{"compound": "SnSiGe2", "space_group": "R3m, no. 160", "method": "DFT (PBE)", "remark": "doubtful", "density of states within about 0.2 eV of the Fermi energy [states/eV per atom]": 0.054}
{"compound": "ZrB2", "system": "slab cut parallel to the (11-20) plane, thickness ≈ 8 Å, Ti substituted for the outermost Zr", "method": "WC", "density of states within about 0.2 eV of the Fermi energy [states/eV per atom]": 0.451}
{"compound": "MgZnSe2", "space_group": "R3m", "system": "(11-20) surface, 6.1 Å film", "method": "DFT (PBEsol)", "ionization potential [eV]": 5.82}
{"compound": "GeSi2N4", "space_group": "Pm", "system": "neutral N vacancy (site 4 of 8), 28-atom cell, from the pure elements", "method": "PET-OMat-S+D3(BJ) (machine-learned potential)", "formation energy [eV]": 5.18}
{"compound": "Co5PdNi4", "space_group": "P3m1, no. 156", "method": "SevenNet-l3i5 (machine-learned potential)", "elastic constant C44 [GPa]": 59.17, "Poisson's ratio from the Hill-averaged bulk and shear moduli": 0.331}
{"compound": "SiGe5N8", "space_group": "Pm, no. 6", "system": "V_N (q = 0) defect (site 8 of 8), 28 atoms per supercell", "method": "DFT (PBEsol)", "remark": "doubtful", "total magnetic moment per cell [μB]": 0.279, "maximum atom-resolved spin moment [μB]": 0.073}
{"compound": "SrGa2Al2 (0 1 0)", "space_group": "Imm2, no. 44", "system": "4.5 Å thick film", "method": "DFT (PBEsol)", "theoretical band gap [eV]": 0.00}
{"compound": "HfZrTi2O8", "space_group": "Pm, no. 6", "method": "DFT (PBEsol)", "theoretical maximum gap around the Fermi energy [eV]": 2.819, "theoretical E_gap (HOMO-LUMO) [eV]": 2.819}
{"compound": "WMoSSe3", "space_group": "Cm", "method": "PBE+D3(BJ)", "average interlayer spacing [Å]": 6.272}
{"compound": "B20 RhGe (0 0 1)", "system": "7.3 Å thick film", "method": "DFT (PBEsol)", "density of states within about 0.2 eV of the Fermi energy [states/eV per atom]": 0.630}
{"compound": "Ta6AuSb", "space_group": "Pm-3, no. 200", "method": "DFT (PBE)", "V/N [A^3/atom]": 18.3}
{"compound": "RuCo3Si4", "space_group": "R3", "method": "DFT (PBE)", "maximum atom-resolved spin moment [μB]": 0.246}
{"compound": "BaMn2P2 (1 0 1)", "space_group": "I4/mmm, no. 139", "system": "7.2 Å thick film", "method": "DFT (PBEsol)", "work function φ [eV]": 3.94}
{"compound": "In2TeSe", "space_group": "P63mc", "system": "sheet, 2 layers", "method": "r2SCAN+D3(BJ)", "remark": "doubtful", "ionization potential [eV]": 5.34}
{"compound": "perovskite MgGeO3 (0 0 1)", "system": "7.4 Å thick film", "method": "DFT (PBEsol)", "CBM depth below vacuum [eV]": 4.85}
{"compound": "Ge2Si3", "space_group": "C2/m, no. 12", "method": "PET-OMat-S (machine-learned potential)", "V/N [A^3/atom]": 21.6}
{"compound": "In2PSb (11-20)", "space_group": "P3m1, no. 156", "system": "4.3 Å thick film", "method": "DFT (LDA)", "CBM depth below vacuum [eV]": 3.93}
{"compound": "Mo2Pt3Pd", "space_group": "Pmm2", "system": "(110) surface, 6.7 Å film", "method": "EAM (force field)", "surface formation energy [J/m2]": 1.93}
{"compound": "In2GaAlSb2As2", "space_group": "Pmm2", "method": "DFT (r2SCAN)", "remark": "doubtful: it includes the strain energy of another functional's geometry", "ΔEf [eV atom⁻¹]": -0.32}
{"compound": "β-Si3N4 (0001)", "system": "4.4 Å thick film", "method": "PBE0@PBE", "CBM depth below vacuum [eV]": 3.72, "expt.": "Si3N4 (amorphous): electron affinity 2 eV"}
{"compound": "Mg2Ge3O8 (1 0 0)", "space_group": "C2/m, no. 12", "system": "14.6 Å thick film", "method": "DFT (r2SCAN)", "ionization potential [eV]": 5.62}
{"compound": "CsBrF (1 1 0)", "space_group": "I4/mmm, no. 139", "system": "12.1 Å thick film", "method": "DFT (LDA)", "remark": "doubtful: it includes the strain energy of another functional's geometry", "surface formation energy [J/m2]": 0.17}
{"compound": "WMoO6", "space_group": "Pmn21, no. 31", "system": "two-dimensional (2D) nanosheet, 2-layer", "method": "r2SCAN+rVV10", "average nearest-neighbor distance [Å]": 1.776, "vertical distance between the top and bottom atoms [Å]": 13.26, "average interlayer spacing [Å]": 6.977}
{"compound": "SnSSe", "space_group": "Cm", "system": "sheet, 2 layers", "method": "vdW-DF-C09", "theoretical band gap [eV]": 0.70, "expt.": "SnSSe (alloy, P-3m1): band gap 1.59 eV (nanostructure, diffuse reflectance)"}